DFT results

MgSnF6 (Fm-3m) by LDA+U → theoretical direct gap E$_g$,dir 4.632 eV
Co2 Cu2 Hf1 Zn2 Zr1 (P$\bar{4}$m2) by r2SCAN meta-GGA → average DOS within approximately ±0.2 eV of the Fermi level 0.444 states/eV per atom, spin polarisation of the electronic states near the Fermi level 10.21 %, maximum atom-resolved spin moment 1.501 Bohr magnetons
B1 Co2 (I4/mcm), nonmagnetic calculation by r2SCAN meta-GGA → V/N 8.4 A^3/atom [lab value: B1 Co2 (I4/mcm): volume 8.85 Å³/atom (diffraction)]
CrInTe4 (P2/m), on the lattice of CrAuTe4 by GGA-PBEsol → net spin moment 0.00 μ_B/atom